{"formula": "Cs2SiF6 (cesium fluorosilicate)", "sg": "Fm-3m", "xc": "r²SCAN", "calculated E_g^dir [eV]": 8.094}
{"formula": "InGa3AlAs5", "sg": "Cm", "xc": "HSE06@PBE", "calculated band gap [eV]": 0.81}
{"formula": "PtPdGe2", "sg": "Pmn21", "case": "(100)-oriented surface, slab thickness = 7.4 Å", "xc": "PET-MAD-S 1.6 (machine-learned potential)", "surface formation energy [J m⁻²]": 1.25}
{"formula": "CdHgS2", "sg": "P3m1", "case": "(11-20)-oriented surface, slab thickness = 8.3 Å", "xc": "PBEsol", "calculated E_g^dir [eV]": 1.331}
{"formula": "B20 ruthenium monosilicide", "case": "(001)-oriented surface, slab thickness = 9.4 Å", "xc": "LAK", "E_vac − E_F [eV]": 4.55}
{"formula": "Sc4InAlGa2N8", "sg": "P2/m", "xc": "PBEsol", "E_f [eV atom⁻¹]": -1.12}
{"formula": "LaYO3", "sg": "C2/m", "xc": "HSE06@PBE", "calculated largest gap near E_F [eV]": 5.589, "calculated electronic gap between occupied and empty levels [eV]": 5.589}
{"formula": "LaIr3B2", "sg": "P6/mmm", "case": "neutral B-site vacancy, 36-atom simulation cell", "xc": "r²SCAN+rVV10", "DOS within ~0.4 eV of E_F [states/eV per atom]": 0.364}
{"formula": "LaSO", "sg": "Cmce", "case": "(110)-oriented surface, slab thickness = 10.7 Å", "xc": "MACE-MPA-0+D3(BJ) (machine-learned potential)", "surface formation energy [J m⁻²]": 1.22}
{"formula": "Nb (niobium metal)", "case": "slab cut parallel to the (110) plane, ≈12 Å thick, Nb → V substitution at the outermost Nb sites", "xc": "PBE", "DOS within ~0.2 eV of E_F [states/eV per atom]": 1.369, "spin polarization near E_F [%]": -12.48, "maximum site-projected spin moment [Bohr magnetons]": 1.142}
{"formula": "CdTe (cadmium telluride)", "sg": "I-4m2", "case": "In-for-Cd substitution, biaxial ε_∥ = +0.75% on (001), doping level 1/16", "xc": "SCAN", "remark": "doubtful: the moment doesn't fit the electron count, so bands are partly filled on this k-mesh", "total magnetic moment per cell [Bohr magnetons]": 0.500, "maximum site-projected spin moment [Bohr magnetons]": 0.094}
{"formula": "TeO2 (tellurium dioxide)", "sg": "P43212", "case": "neutral Te-site vacancy, Te-rich environment, 24 atoms per supercell", "xc": "PBE", "formation energy [eV]": 5.24}
{"formula": "CsRbPdBr5Cl", "sg": "Imm2", "xc": "PET-OMAD-S+D3(BJ) (machine-learned potential)", "polycrystalline transverse sound velocity [km/s]": 1.428, "Debye temperature derived from elastic moduli [K]": 155.2}
{"formula": "Si3CGe2", "sg": "P3m1", "case": "neutral C-on-Si antisite defect (next to 4 Ge), 24-atom supercell, elemental reference states", "xc": "PBEsol", "formation energy [eV]": 1.24}
{"formula": "Bi3Sb3Se4Te5", "case": "2D sheet", "xc": "LAK", "remark": "doubtful", "E_vac − E_VBM [eV]": 5.13}
{"formula": "WSeTe", "sg": "P-6m2", "case": "Sc substituting for W (next to 6 Se), 1 in 8", "xc": "rev-vdW-DF2", "remark": "doubtful", "total magnetic moment per cell [Bohr magnetons]": 0.493, "maximum site-projected spin moment [Bohr magnetons]": 0.104}
{"formula": "Ag4In7Bi", "sg": "Amm2", "xc": "PBE", "remark": "doubtful", "DOS within ~0.4 eV of E_F [states/eV per atom]": 0.394}
{"formula": "antifluorite magnesium germanide", "case": "(111)-oriented surface, slab thickness = 3.7 Å", "xc": "PBE", "conduction band minimum below the vacuum level [eV]": 2.91}
{"formula": "pyrite-type palladium diselenide", "case": "(100)-oriented surface, slab thickness = 6.2 Å", "xc": "PBE", "E_vac − E_F [eV]": 4.99, "experiment": "PdSe2 (puckered pentagonal layered, Pbca): work function 4.88 eV (film, 20 layers, Kelvin probe force microscopy)"}
{"formula": "Ru2Co3AgAl6", "sg": "P-3m1", "xc": "PET-OMat-S (machine-learned potential)", "Voigt–Reuss–Hill shear modulus [GPa]": 64.85, "polycrystalline Young's modulus (Hill) [GPa]": 172.0, "C11 [GPa]": 284.6, "C12 [GPa]": 123.5, "C13 [GPa]": 97.43, "C33 [GPa]": 279.6}
{"formula": "In2Ga3PAs4", "sg": "Cm", "case": "Fe-for-Ga substitution (site 2 of 3), 1 out of 9", "xc": "PBEsol", "remark": "doubtful: the moment doesn't fit the electron count, so bands are partly filled on this k-mesh", "calculated electronic gap between occupied and empty levels [eV]": 0.000}
{"formula": "Nb6O3Si2C", "sg": "C2", "xc": "PBEsol", "DOS within ~0.4 eV of E_F [states/eV per atom]": 0.459, "largest normal-mode wavenumber at the simulation cell's Brillouin-zone center [cm^-1]": 584.0}
{"formula": "In2AlP3", "sg": "P3m1", "case": "Zn-for-In substitution (site 1 of 2), 1 out of 8", "xc": "r²SCAN", "cell parameter a [Å]": 4.029, "lattice parameter c [Å]": 9.958, "mean dopant–neighbour distance over the 4 closest atoms [Å]": 2.369, "change in cell volume per atom [%]": -2.287}
{"formula": "MgAl3", "sg": "Cmmm", "case": "neutral Al-site vacancy (next to 8 Al and 4 Mg), 32-atom simulation cell", "xc": "r²SCAN", "remark": "doubtful: the k-mesh, or the interpolation on it, may be too coarse", "DOS within ~0.4 eV of E_F [states/eV per atom]": 0.374}